At the r²SCAN level, Fr$_{3}$RbCu$_{4}$ (space group Pmmm, orthorhombic) (biaxial ε$_{∥}$ = -0.5%, (001) plane) shows an atomic volume of 39.7 A^3/atom.
According to MACE-MPA-0 (machine-learned potential), Mn$_{2}$S$_{3}$ (space group R$\bar{3}$c, rhombohedral) (biaxial ε$_{∥}$ = -1%, (0001) plane) has an atomic volume of 16.0 A^3/atom.
At the r2SCAN+D3(BJ) level, C$_{4}$H$_{6}$N$_{6}$S$_{3}$ (space group C2/c, monoclinic) shows an atomic volume of 11.7 A^3/atom.
At the HSE06 level, ordered Ag$_{2}$Sn$_{0.5}$Si$_{0.5}$STe$_{2}$ (space group Cm, monoclinic) (ε_[010] = +3.6%, uniaxial) shows an atomic volume of 29.0 A^3/atom.
At the r²SCAN level, Nb2GaC MAX phase (space group P63/mmc) shows an atomic volume of 14.4 A^3/atom.
At the r²SCAN level, PbSrPBr (space group R3m) shows an atomic volume of 31.7 A^3/atom.
At the HSE06 level, Ti$_{3}$Co$_{3}$Al$_{2}$ (space group R32, rhombohedral) shows an atomic volume of 13.3 A^3/atom.
According to r2SCAN+rVV10, CoAgCu$_{2}$Al$_{6}$ (space group P3m1, trigonal) has an atomic volume of 14.8 A^3/atom.
At the HSE06+D3 level, W3S2Se4 (space group P3m1) (+1% uniaxial strain along [11-20]) shows an atomic volume of 20.1 A^3/atom.
According to PET-OMAD-S (machine-learned potential), CdGeTe$_{2}$ (space group P4/mmm, tetragonal) has an atomic volume of 26.2 A^3/atom.
According to vdW-DF2, Hf$_{2}$MnIn (space group P4/mmm, tetragonal) has an atomic volume of 20.2 A^3/atom.
At the LDA+U level, Cs₂NaRhF₆ (space group Fm3̄m, no. 225) shows an atomic volume of 15.3 A^3/atom.
According to PBEsol, Pd$_{2}$GaS$_{3}$ (space group Cm, monoclinic) has an atomic volume of 18.7 A^3/atom.
According to r2SCAN-L, Hf$_{4}$ZrRh (space group P4/mmm, tetragonal) has an atomic volume of 20.8 A^3/atom.
According to r²SCAN, PbCdS$_{2}$ (space group P3m1, trigonal) (under 2 GPa) has an atomic volume of 28.7 A^3/atom.
According to r²SCAN, LaPdSi2 (space group Cmcm) (+2.25% biaxial strain in the (001) plane) has an atomic volume of 20.2 A^3/atom.
According to rev-vdW-DF2, TaPt2S2Se4 (space group P3m1) (+1% uniaxial strain along [11-20]) has an atomic volume of 21.2 A^3/atom.
At the MACE-MPA-0 (machine-learned potential) level, ZnTiO3 (space group R32) shows an atomic volume of 10.8 A^3/atom.
According to r²SCAN, Ca2Hf7O16 (space group R-3) has an atomic volume of 12.1 A^3/atom. Experimentally, it has a volume of 12.21 Å³/atom (diffraction).
At the HSE06 level, Hf2AlC MAX phase (space group P63/mmc) shows an atomic volume of 16.6 A^3/atom.
At the r²SCAN level, Y$_{5}$C (space group R$\bar{3}$m, rhombohedral) shows an atomic volume of 28.4 A^3/atom.
At the r²SCAN level, orthorhombic AgCNS shows an atomic volume of 20.0 A^3/atom. Experimentally, AgCNS (Pnnm) has a volume of 20.16 Å³/atom (diffraction).
At the PET-OMAD-S (machine-learned potential) level, Ru2NiCuAl2 (space group P4mm) (at 5 GPa) shows an atomic volume of 12.2 A^3/atom.
At the SCAN level, cubic perovskite AlBiO$_{3}$ shows an atomic volume of 10.5 A^3/atom.
At the PET-MAD-S 1.6 (machine-learned potential) level, orthorhombic perovskite BiInO$_{3}$ (space group Pna2$_{1}$, orthorhombic) (biaxial ε$_{∥}$ = +1.5%, (100) plane) shows an atomic volume of 14.4 A^3/atom. Measurements on unstrained BiInO3 (Pna21) find a volume of 13.99 Å³/atom (diffraction).
According to GFN1-xTB (tight binding), Sn$_{4}$Ge$_{10}$SiC (space group P1, triclinic) (biaxial ε$_{∥}$ = -1.5%, (001) plane) has an atomic volume of 23.3 A^3/atom.
According to HSE06, YbI$_{2}$ (space group Pnma, orthorhombic) has an atomic volume of 40.0 A^3/atom.
According to EAM (force field), W3Au (space group Pm-3n) (-1.6% uniaxial strain along [111]) has an atomic volume of 17.0 A^3/atom.
At the PBEsol level, Pt$_{3}$TeSe$_{3}$S$_{2}$ (space group Cm, monoclinic) (biaxial ε$_{∥}$ = -4.5%, (010) plane) shows an atomic volume of 19.1 A^3/atom.
According to r2SCAN+D3(BJ), ZrPt2S6 (space group C2/m) has an atomic volume of 20.0 A^3/atom.
At the r²SCAN level, La$_{4}$FeCuCo$_{2}$Ge$_{8}$ (space group Cm, monoclinic) shows an atomic volume of 19.5 A^3/atom.
According to PET-OMat-S (machine-learned potential), Ag3Cu3P2S8 (space group P1) has an atomic volume of 19.6 A^3/atom.